Calculated properties

Within revTPSS, a corundum-type dirhodium trioxide(0001) slab (9.4 Å slab) is found to have a calculated direct band gap of 0.589 eV. Experiment gives bulk Rh2O3 (III, Pbca) a band gap of 1.2 eV. a CaGeSi(11-20) slab in No. 160 (9.8 Å slab) was studied in PBE+D3(BJ) (remark: doubtful: the gap is so narrow that the bands may be crossed or inverted), where its calculated direct band gap equals 0.305 eV. a disilicon dinitride oxide(0 1 0) slab in No. 36 (8.3 Å slab) was studied in PBE, where its calculated direct band gap equals 3.011 eV. a ScAgS2(11-20) slab in No. 160 (5.5 Å slab) was studied in PBE, where its calculated direct band gap equals 1.627 eV. The (11-20) surface of Hg2SeTe in R3m (6.9 Å film) was studied in r2SCAN, where its calculated direct band gap equals 0.909 eV. Within HSE06@PBE, the (11-20) surface of BaNa2S2 in P-3m1 (13.6 Å film) is found to have a calculated direct band gap of 3.451 eV. A sheet of BiSbS2I2 in Pmn21 (2 layers) was studied in HSE06, where its calculated direct band gap equals 2.272 eV. SiGe in No. 12 was studied in AM05, where its calculated direct band gap equals 0.803 eV. The (11-20) surface of In3P2As in P3m1 (8.4 Å film) was studied in HSE06@PBE, where its calculated direct band gap equals 1.744 eV. A sheet of 1T-HfS2 in P-3m1 (5 layers) was studied in HSE06@PBE, where its calculated direct band gap equals 2.848 eV. a beta-tin difluoride(0 0 1) slab (8.2 Å slab) was studied in HSEsol, where its calculated direct band gap equals 5.258 eV. Within HSE06+D3(BJ), an In4AlP3Sb2(0 1 0) slab in No. 160 (8.6 Å slab) is found to have a calculated direct band gap of 1.697 eV. Within HSE06@PBE, a wurtzite zinc monosulfide(10-10) slab in No. 186 (6.6 Å slab) is found to have a calculated direct band gap of 3.548 eV. Experiment gives bulk ZnS (2H, P63mc) a band gap of 3.91 eV (2 K, gap at Gamma). Within LDA (VWN), a nanosheet of alpha-tin(II) oxide (4L) is found to have a calculated direct band gap of 1.737 eV. Measurements on bulk SnO (P4/nmm) find a smallest direct gap of 2.27 eV. Within PBE, a wurtzite gallium(III) antimonide(11-20) slab (4.4 Å slab) is found to have a calculated direct band gap of 1.352 eV. In experiments on GaSb (P63mc), the band gap is 0.84 eV (nanostructure, monochromated valence EELS onset). Within PBEsol, a Pb4SSe3(1 1 0) slab in No. 123 (15.1 Å slab) is found to have a calculated direct band gap of 0.589 eV.